[DFT-LDA] ZrTiTe4 (P2/m, monoclinic), (100) in-plane biaxial strain of +2.4%, no out-of-plane cell relaxation (remark: without LO-TO splitting): highest-frequency Γ mode without LO–TO splitting = 241 1/cm
[HISS] MgCoGe (P4/nmm), +0.75% biaxial strain in the (001) plane: electronic density of states near the Fermi level (within about 0.2 eV) = 0.281 states/eV per atom, strain energy Es = 1.088 meV/atom, mean in-plane stress σ∥ (positive = tensile) = 1.552 GPa
[r2SCAN meta-GGA] Ba2LuPO6 (Fm-3m, cubic): atomic volume = 12.6 Å3/atom
[PBEsol+DMFT] Ni2In-type MnCoGe, uniaxial [11-20] strain of -3%: theoretical energy gap = 0.00 eV
[HSE06 hybrid DFT] SrCdSi (P6_3/mmc, hexagonal): min. optical phonon freq. at Γ (imag. as negative) = 70.53 1/cm
[OFR2] Ru2RhAl3 (Cmmm, orthorhombic): atomic volume = 13.1 Å3/atom
[DFT (PBEsol)] Al5Zn (P-6m2, hexagonal): atomic volume = 16.0 Å3/atom
[r2SCAN+D3(BJ)] cubic BN: theoretical direct band gap = 9.622 eV [experiment: BN (hexagonal (layered), P63/mmc): smallest direct gap 6.42 eV (film, 300 K, photocurrent excitation spectroscopy)]
[DFT (PBEsol)] LaMg4Ge3 (P4/mmm, tetragonal) (remark: without LO-TO splitting): highest-frequency Γ mode without LO–TO splitting = 300 1/cm
[SevenNet-l3i5 (machine-learned potential)] PrSF (P4/nmm, tetragonal): atomic volume = 18.6 Å3/atom [experiment: volume 18.13 Å³/atom (diffraction)]
[WC] Cu2PS4 (I-42m, tetragonal): theoretical energy gap = 0.00 eV
[HSE06 hybrid DFT] monoclinic H2CdO2, +3% biaxial strain parallel to (001): theoretical energy gap = 3.41 eV [experiment: H2CdO2 (P-3m1): band gap 4.45 eV (nanostructure, 40 nm, optical absorption)]
[HSE06 hybrid DFT] In3Ga2Al2P7 (I-4m2, tetragonal): mass density = 3.963 g/cc, mean nearest-neighbour distance = 2.427 Å, a-axis length = 3.990 Å, lattice constant c = 39.72 Å, ⟨d⟩ from the P site to its 4 NNs = 2.450 Å
[revTPSS] MgAu2Sn (Pm, monoclinic): theoretical energy gap = 0.00 eV
[r2SCAN meta-GGA] Na3Tl2InO6 (C2/m): formation energy = -1.43 eV per atom
[HSE06 hybrid DFT] Mg2ZrIn (C2/m): electronic density of states near the Fermi level (within about 0.4 eV) = 0.379 states/eV per atom
[HSE06 hybrid DFT] AlGe2Sb (I-42d, tetragonal), +1.6% biaxial strain parallel to (001): a-axis length = 6.041 Å, lattice constant c = 11.82 Å, mass density = 4.528 g/cc, mean nearest-neighbour distance = 2.560 Å, shortest Ge–neighbor distance in the first coordination shell = 2.520 Å, distance from Ge to its farthest first-shell neighbor = 2.678 Å
[optPBE-vdW] In2Ga2PAs3 (R3m, rhombohedral): atomic volume = 26.3 Å3/atom
[SevenNet-0 (machine-learned potential)] CoNi2Ru (I4/mmm, tetragonal): polycrystalline shear wave velocity = 2.495 km/s, elastic Debye temperature θD = 369.6 K
[optPBE-vdW] TiAg2Al3 (Pm, monoclinic): electronic density of states near the Fermi level (within about 0.2 eV) = 0.394 states/eV per atom
[HISS] HfWGa (Imma, orthorhombic): atomic volume = 17.3 Å3/atom
[DFT-LDA] Co2Si (Fm-3m, cubic), (001) in-plane biaxial strain of +2%, no out-of-plane cell relaxation: electronic density of states near the Fermi level (within about 0.2 eV) = 1.506 states/eV per atom, average Fermi velocity = 2.885 10⁵ m/s, spin polarization around the Fermi energy = -28.78 %, maximum local spin moment = 0.225 μ_B, strain energy Es = 13.18 meV/atom, mean in-plane stress σ∥ (positive = tensile) = 8.804 GPa
[r2SCAN meta-GGA] MgHg2BeZn2S6 (Cm, monoclinic): mass density = 4.990 g/cc, mean nearest-neighbour distance = 2.306 Å, a-axis length = 20.36 Å, lattice parameter b = 3.855 Å, lattice constant c = 6.424 Å, cell angle beta (conventional cell) = 90.05 degrees
[r2SCAN meta-GGA] SnGe4C (I-4m2), at 1 GPa: atomic volume = 20.4 Å3/atom